rhombohedral SrAg₂Al (R3m, rhombohedral) / MACE-MPA-0 (machine-learned potential) (remark: without LO-TO splitting) / top zone-centre optical mode: 239 cm^-1
trigonal PtTiNb₂S₈ (P3m1, trigonal), +1.2% biaxial strain in the (0001) plane / r²SCAN+D3(BJ) (remark: without LO-TO splitting) / top zone-centre optical mode: 392 cm^-1
monoclinic V₃GaO₈ (Cm, monoclinic), -2.4% uniaxial strain along [010] / SevenNet-l3i5 (machine-learned potential) (remark: without LO-TO splitting) / top zone-centre optical mode: 870 cm^-1
tetragonal KCuC₂ (P4₂/mmc, tetragonal) / r2SCAN meta-GGA (remark: without LO-TO splitting) / top zone-centre optical mode: 2004 cm^-1 [experiment: highest zone-centre phonon 1959 cm⁻¹ (powder, Raman)]
orthorhombic MnNiO₂ (Cmmm, orthorhombic), at 12 GPa / SevenNet-0 (machine-learned potential) (remark: without LO-TO splitting) / top zone-centre optical mode: 432 cm^-1
trigonal BaLaAu₂Zn₂ (P3̄m1, trigonal) / DFT (PBEsol) (remark: without LO-TO splitting) / top zone-centre optical mode: 159 cm^-1
orthorhombic Ga₄AsSb₃ (Pmm2, orthorhombic), on the lattice of In4AsSb3 / DFT (PBEsol) (remark: without LO-TO splitting) / top zone-centre optical mode: 179 cm^-1
In4TeSe2S (Cm), -3% biaxial strain in the (100) plane / rVV10 (remark: without LO-TO splitting) / top zone-centre optical mode: 261 cm^-1
orthorhombic AgAuSn₈ (C222, orthorhombic), +2% biaxial strain in the (100) plane, other dimensions held / r2SCAN meta-GGA (remark: without LO-TO splitting) / top zone-centre optical mode: 122 cm^-1
tetragonal TiNbWAl (P4mm, tetragonal) / r2SCAN meta-GGA (remark: without LO-TO splitting) / top zone-centre optical mode: 312 cm^-1
zinc-blende ZnS (F-43m), +1.6% biaxial strain in the (110) plane / Stillinger-Weber (force field) (remark: without LO-TO splitting) / top zone-centre optical mode: 469 cm^-1 [experiment: unstrained ZnS (F-43m): highest zone-centre phonon 278 cm⁻¹ (at 16 K, by Raman scattering)]
NaRb2TlF6 (R-3) / SevenNet-0 (machine-learned potential) (remark: without LO-TO splitting) / top zone-centre optical mode: 438 cm^-1